{"compound": "Li2SnS2", "space_group": "P-3m1, #164", "method": "r²SCAN, of the electrons alone, at long wavelengths", "refractive index anisotropy (Δn)": 0.219, "refractive index n": 2.647}
{"compound": "Na2W2O7 (disodium ditungstate)", "space_group": "Pnma, #62", "method": "r²SCAN, of the electrons alone, at long wavelengths", "refractive index anisotropy (Δn)": 0.269, "refractive index n": 2.077}
{"compound": "AgTeO3", "space_group": "P2_1/m, #11", "method": "r²SCAN, of the electrons alone, at long wavelengths", "refractive index anisotropy (Δn)": 0.134, "refractive index n": 2.242}
{"compound": "AgAlSi2As4", "space_group": "I-4, #82", "method": "r²SCANh, of the electrons alone, at long wavelengths", "refractive index anisotropy (Δn)": 0.063, "refractive index n": 3.319}
{"compound": "Ca2HfZrS6", "space_group": "P2_1/c, #14", "method": "r²SCAN, of the electrons alone, at long wavelengths", "refractive index anisotropy (Δn)": 0.104, "refractive index n": 2.801}
{"compound": "wurtzite magnesium telluride", "method": "r²SCAN, of the electrons alone, at long wavelengths", "refractive index anisotropy (Δn)": 0.021, "refractive index n": 2.225}
{"compound": "Rb3Sc(PO4)2", "space_group": "P-3m1", "method": "r²SCAN, of the electrons alone, at long wavelengths", "refractive index anisotropy (Δn)": 0.052, "refractive index n": 1.672}
{"compound": "8H-carborundum", "measured": "SiC (8-layer polytype, P63mc): size of the birefringence = 0.0377 (doped, at 584 nm, interference fringes in a prism); SiC (wurtzite, P63mc): refractive index = 2.648 (at 589.5 nm)", "method": "r²SCAN, of the electrons alone, at long wavelengths", "refractive index anisotropy (Δn)": 0.031, "refractive index n": 2.568}
{"compound": "BaSrGaNbO6", "space_group": "F-43m, #216", "method": "PBE0, of the electrons alone, at long wavelengths", "refractive index anisotropy (Δn)": 0.000, "refractive index n": 2.069}
{"compound": "KCd2AlTe4", "space_group": "I-42m, #121", "method": "r²SCAN, of the electrons alone, at long wavelengths", "refractive index anisotropy (Δn)": 0.263, "refractive index n": 2.700}
{"compound": "SnTa2MoSe3S3", "space_group": "P-1, #2", "method": "r²SCAN, of the electrons alone, at long wavelengths", "refractive index anisotropy (Δn)": 0.567, "refractive index n": 3.710}
{"compound": "Si8H3Br3", "space_group": "P63", "method": "r²SCAN, of the electrons alone, at long wavelengths", "refractive index anisotropy (Δn)": 0.240, "refractive index n": 2.371}